At the DFT (PBE) level, a 2D slab of S<sub>4</sub>WZr shows an energy of formation of -0.98 eV per atom.
According to DFT (PBEsol), CGeSi<sub>2</sub> (space group P3m1) ((0001) biaxial strain, ε = +1%) has a strain normal to the (0001) plane of -0.399 %.
At the HSE06@PBE level, a 2D slab of GaSbSeTe<sub>2</sub> (remark: doubtful) shows an ionization potential of 5.43 eV.
At the DFT (PBEsol) level, CN<sub>2</sub>O<sub>2</sub>Pr<sub>2</sub> (space group P-3m1) (remark: doubtful: the cell may not be fully relaxed) shows a lattice constant a of 3.840 Å, a lattice constant c of 8.245 Å, a density of 5.579 g/cm³, a mean distance to the nearest neighbour of 1.847 Å, a shortest distance from Pr to its first shell of neighbours of 2.305 Å and a longest distance from Pr to its first shell of neighbours of 2.339 Å. Experiment gives it a = 3.914, c = 8.332 Å (powder X-ray diffraction).
According to DFT (PBE), HfMoO<sub>5</sub> (space group Pmn2<sub>1</sub>) (under 2 GPa) (remark: doubtful) has a hole mass (harmonic mean over directions) of 3.649 m_e.
At the DFT (PBEsol) level, ordered NbAs<sub>0.5</sub>P<sub>0.5</sub> (space group Imm2) ((001) biaxial strain, ε = +0.8%) shows a volume of 16.5 Å³ per atom.
At the PET-OMAD-S (machine-learned potential) level, W2C (space group Pnnm) shows a volume of 12.3 Å³ per atom.
According to HSE06@PBE, ordered Hf<sub>0.5</sub>Zr<sub>0.5</sub>O<sub>2</sub> (space group P-4m2) has a computed smallest direct gap of 6.347 eV.